Computed values

MACE-MPA-0+D3(BJ) (machine-learned potential) run on ScAuSnS₄ (No. 74) finished: volume = 21.5 Å³ per atom
HSE06 run on TiV2 (I4/mmm), (110) surface, 4.3 Å film finished: density of states within about 0.2 eV of the Fermi level = 1.056 states/eV per atom
TM run on (010) La₂Cu₂O₅ surface (No. 55), film 5.2 angstroms in thickness finished: density of states within about 0.2 eV of the Fermi level = 0.321 states/eV per atom
PBEsol run on CaFeC, (100) film, about 12 Å thick (on the ordered crystal's own axes), with Sr for the outermost Ca finished: density of states within about 0.2 eV of the Fermi level = 0.565 states/eV per atom
DD-r2SCANH run on Zn₃Se₂Te (No. 156), neutral Te-on-Se antisite (Te_Se) (site 1 of 2), 24 atoms per supercell finished: calculated widest gap near the Fermi level = 1.782 eV, calculated gap between filled and empty levels = 1.782 eV
LDA run on HfTaMnAu₉ (No. 139) finished: density of states within about 0.4 eV of the Fermi level = 0.978 states/eV per atom, spin polarisation near the Fermi level = -16.82 %, largest spin moment on one atom = 4.149 μB
HISS run on La₂Ti₂O₇ (lanthanum dititanate) (No. 12), (110) slab, film 17.3 angstroms in thickness (remark: doubtful: it includes the strain energy of another functional's geometry) finished: surface energy = 0.85 J/m²
PBEsol run on Cu₃AsSe₄ (No. 215) finished: density of states within about 0.4 eV of the Fermi level = 0.468 states/eV per atom
PBEsol run on Cs₂US₄ (No. 139), Ta-on-U substitution (Ta_U), on 1 of 5 sublattice sites (remark: doubtful) finished: net spin moment of the cell = 0.467 μB, largest spin moment on one atom = 0.031 μB
LDA run on Sb6S4Te5, neutral Te-on-S antisite (site 1 of 4) in a sheet, 30-atom cell (remark: doubtful) finished: electron affinity = 4.42 eV
r2SCAN run on CsRbCdNiF₆ (No. 216) (remark: not the ground state) finished: bulk modulus = 75 GPa
HSE06 run on A15 triniobium aluminide (No. 223), Lu-on-Nb substitution (Lu_Nb), dopant: Lu, 16.7% finished: density of states within about 0.4 eV of the Fermi level = 0.821 states/eV per atom
r2SCAN run on ordered YSc₂.₅Ga₀.₅N₄ (No. 21), neutral N monovacancy (V_N) (next to 1 Ga, 4 Sc and 1 Y), 32 atoms per supercell finished: mean outward shift of the defect site's first shell of neighbours = 0.092 Å, largest shift of a host atom = 0.246 Å
HISS run on (010) CrAu₈Ag₂ surface (No. 2), film 9.8 angstroms in thickness (remark: not the ground state; doubtful) finished: density of states within about 0.2 eV of the Fermi level = 0.193 states/eV per atom
r2SCAN+D3(BJ)+SOC run on In7P2Sb5 (P1), Te substituting for Sb (site 5 of 5), 1 in 10 (remark: doubtful: it includes the strain energy of another functional's geometry) finished: substitution energy = 0.13 eV
LDA run on Ga₆AlN₇ (No. 8) finished: calculated widest gap near the Fermi level = 2.020 eV, calculated gap between filled and empty levels = 2.020 eV
PBEsol run on Be2Re, (10-10) film, about 11 Å thick, with Zn for the outermost Be finished: mean distance to the nearest neighbour = 2.271 Å, height between the outermost atoms = 11.08 Å, distance from a replaced site to the nearest atom of the rest of the film = 2.484 Å
r2SCAN run on RbK₂TlCl₄ (No. 10), Se-on-Cl substitution (Se_Cl) (next to 3 K, 1 Rb and 2 Tl), on 1 of 16 sublattice sites finished: substitution energy = 3.02 eV
PBEsol run on CuFeSb (P4/nmm) finished: magnetic moment = 0.73 μB per atom; vs lab value: saturation moment per atom 0.5667 μB (polycrystal, 2 K, SQUID magnetometry)
BEEF-vdW run on (100) CuGaAl surface (No. 129), film 22.4 angstroms in thickness finished: work function = 4.65 eV
r2SCAN run on YTaIr2Sb2 (Pmn21), (100) surface, 11.2 Å film finished: electron affinity = 3.95 eV
PET-MAD-S 1.6 (machine-learned potential) run on Sc₈AgAu₃Hg₂Al₂ (No. 8) finished: bulk modulus = 86 GPa
PBEsol run on VO₂ (vanadium(IV) oxide) (No. 2), (100) slab, film 9.2 angstroms in thickness finished: magnetic moment = 0.33 μB per atom
SCAN run on Sc4TeSe5 (C2) (remark: doubtful: it includes the strain energy of another functional's geometry) finished: formation energy = -1.79 eV per atom
vdW-DF2 run on ZrPt₂Se₄Te₂ (No. 156) finished: density of states within about 0.4 eV of the Fermi level = 0.291 states/eV per atom
r2SCAN run on Ba₆ZrS₈ (No. 225), neutral Ba monovacancy (V_Ba), 30-site supercell, all Δμ = 0 relative to the elemental phases finished: formation energy = 7.70 eV
MEAM (force field) run on Pd₅Cu₄ (No. 139) finished: bulk modulus = 175 GPa
HSE06+D3 run on Sc2Se3 (P-3m1), sheet, 2 layers finished: calculated smallest direct gap = 2.914 eV; vs lab value: bulk Sc2Se3 (Fddd): band gap 2.13 eV
HSE06 run on NbFeS5 (P21/m), sheet, 2 layers (remark: doubtful: the cells may be in different spin or electronic states, so their differences needn't come from the stated change) finished: density of states within about 0.2 eV of the Fermi level = 0.096 states/eV per atom, spin polarisation near the Fermi level = 14.61 %, largest spin moment on one atom = 2.369 μB
HISS run on Au₄Cu₂Zn₃, thin film exposing the (001) face, ~12 Å thick, indexed on the ordered crystal's axes finished: density of states within about 0.2 eV of the Fermi level = 0.214 states/eV per atom
HSE06+D3(BJ) run on ScAs₃S₆ (No. 11), Cl-on-S substitution (Cl_S) (site 2 of 6), on 1 of 24 sublattice sites finished: calculated widest gap near the Fermi level = 1.092 eV, calculated gap between filled and empty levels = 0.000 eV
PBEsol run on SnGeSi6 (P3m1), Al substituting for Ge, 1 in 4 finished: substitution energy = 0.52 eV